Calculated properties

Compound & Symmetry & System & experiment & Theory & Bulk modulus K [GPa] \\
\hline
rock-salt SrTe & Fm-3m & +2.4% biaxial strain in the (111) plane & SrTe (Fm-3m): bulk modulus 40 GPa (powder, high-pressure X-ray diffraction) & GGA-PBEsol & 32 \\
GaAl2PSb2 & P3m1 & - & - & PET-OMAD-S (machine-learned potential) & 58 \\